Compound & Symmetry & System & Method & Result & expt. \\
\hline
Eu$_{2}$Be$_{2}$AsP & P-6m2, no. 187 & - & DFT-r2SCAN & formation energy per atom -0.92 eV atom⁻¹ & - \\
NaLa$_{3}$ZnO$_{6}$ & R-3c, no. 167 & - & the Bethe-Salpeter equation (on r²SCAN's bands) & Bethe-Salpeter binding energy E$_{b}$ of the first singlet exciton 0.606 eV; energy of the first bright exciton relative to the lowest singlet exciton 236 meV; offset above S$_{1}$ of the lowest singlet exciton that is not optically dark 96 meV; first bright exciton's total oscillator strength 0.54 per nm³; lowest bright exciton oscillator strength for optimally polarised light 0.8 per nm³; ΔE$_{ST}$ 19.9 meV & - \\
NiP2 & Pnma & - & DFT-HSE06 & calculated band-gap energy 0.88 eV & NiP2 (C2/c): optical gap 0.73 eV (298 K) \\
Pr3InO & Pm-3m & - & DFT-PBE & atomic volume 25.6 A^3/atom & volume 24.73 Å³/atom (120 K, diffraction) \\
TiPdAs & P-62m, no. 189 & - & DFT-r2SCAN & magnetization M 0.00 Bohr magnetons per atom & - \\
OsBeGe & I4mm, no. 107 & - & DFT-r2SCAN & formation energy per atom -0.19 eV atom⁻¹ & - \\
K$_{2}$PtBi$_{2}$ & Cmcm, no. 63 & - & r²SCANh & formation energy per atom -0.48 eV atom⁻¹ & - \\
SrHgSnS$_{4}$ & Ama2, no. 40 & - & r²SCAN+rVV10 & magnetization M 0.00 Bohr magnetons per atom & - \\
Ba$_{3}$Al$_{2}$O$_{6}$ & P-1, no. 2 & - & the learned potential PET-MAD, at its own relaxed structure and not DFT's & MLIP equilibrium volume V$_{0}$ 18.01 A^3/atom; MLIP formation energy of the MLIP-relaxed structure -3.122 eV atom⁻¹; energy above hull after MLIP-only relaxation 16 meV atom⁻¹ & - \\
Li$_{2}$IrCuZn$_{2}$ & P-3m1, no. 164 & - & DFT-r2SCAN & bulk modulus B$_{0}$ 95 GPa & - \\
Fe$_{6}$GaAl & P4/mmm, no. 123 & transition: Curie & PBE force theorem & θ$_{CW}$ (magnetic force theorem) 1733 K; spin-wave bandwidth (magnetic force theorem) 539 meV; coefficient D of the long-wavelength magnon dispersion ħω ≈ Dq² from the force theorem 538 meV Å² & - \\
RbTiTe$_{2}$ & R3m, no. 160 & - & DFT-r2SCAN & calculated direct band gap 0.54 eV & - \\
FeS & P42/mnm & - & r²SCAN+rVV10 & site magnetic moment (max.) 3.06 Bohr magnetons; J$_{s}$ 0.00 T; spin polarization ratio at the Fermi energy (absolute value) 0.0 %; energy advantage of parallel spin alignment over the best alternative arrangement -207 meV per magnetic atom & FeS (P-62c): ordered moment 3.21 μB (for Fe) \\
Sn$_{2}$SeS & Pmc2$_{1}$, no. 26 & - & DFT-PBE & D$_{calc}$ 5.34 g/cm3; energy above the convex hull of competing phases 5 meV atom⁻¹; energy of cohesion 3.45 eV atom⁻¹ & - \\
CsAuF$_{6}$ & R-3, no. 148 & - & DFT-r2SCAN & atomic volume 17.8 A^3/atom & - \\
LiBaP & P63/mmc & - & DFT-HSE06 & calculated direct band gap 1.68 eV & - \\